Calculated properties

crystal, symmetry, system, theory, remark, net magnetic moment [μB/atom], experiment
SrMnO3, Pm-3m, -, DFT-PBE, not the ground state, 0.60, -
cubic perovskite potassium manganese trifluoride, -, magnetic moments reversed on every other (001) plane, rev-vdW-DF2+U, -, 0.00, -
Cu2MnSnS4, I-42m, on the lattice of Cu2MnSnSe4, DFT-PBEsol, -, 0.62, "unstrained Cu2MnSnS4 (I-42m): saturation moment per atom = 0.5875 μB (in a saturating field, 1.4 K, vibrating-sample magnetometry)"
RbVO2, P4/mmm, cell parameters taken from KVO2, DFT-PBEsol, -, 0.50, -
Nb2FeCo3, P63/mmc, -, SCAN, -, 1.06, -
Hf2ZrFe6Ni3, R-3m, -, DFT-PBE, -, 0.97, -
Cs2MnTe2, Ibam, uniaxial strain ε = -4.5% along [010], DFT (LDA), -, 1.00, -
Sr2MnO4, I4/mmm, -, DFT-PBE, -, 0.00, -
NiMn3Te4, C2/m, -, HSE03, -, 0.38, -
WVS4, P-3m1, biaxially strained by +2% in the (0001) plane, DFT (LDA), -, 0.00, -
FeCl2 (iron(II) chloride), -, 2D form, MS2, -, 1.33, -
FeCoB2, I-4m2, -, DFT-PBEsol, -, 0.38, -